{"compound": "TiMnO3", "space_group": "R3c", "system": "at 2.5 GPa", "experimental value": "TiMnO3 (R3c) at ambient pressure: ordered moment 3.9 μB (for Mn, 2 K, neutron diffraction)", "method": "DFT (r2SCAN)", "maximum local spin moment [μB]": 4.419}
{"compound": "CuMn₂O₄", "space_group": "Fd3̄m", "system": "uudd state", "method": "hybrid DFT (HSE06)", "maximum local spin moment [μB]": 3.436}
{"compound": "VS₃", "space_group": "P1̄", "method": "HSE12s", "maximum local spin moment [μB]": 1.387}
{"compound": "Cs4IrS4", "space_group": "C2/m", "method": "r²SCAN+D3(BJ)", "remark": "not the ground state", "maximum local spin moment [μB]": 1.369}
{"compound": "NdBiSbO₄Br", "space_group": "I4/mmm", "method": "v2-sregTM", "maximum local spin moment [μB]": 2.757}
{"compound": "LaVRhSn₄", "space_group": "Pnma", "method": "DFT-PBE", "maximum local spin moment [μB]": 2.090}
{"compound": "Co₂Pt", "space_group": "C2/m", "system": "udud magnetic order", "method": "DFT-PBEsol", "maximum local spin moment [μB]": 1.138, "E − E(parallel-spin start) [meV per Co atom]": 267.7, "DOS within ~0.4 eV of EF [states/eV per atom]": 2.063}
{"compound": "TiMnPtZn", "space_group": "I4̄m2", "method": "HSEsol", "maximum local spin moment [μB]": 4.184}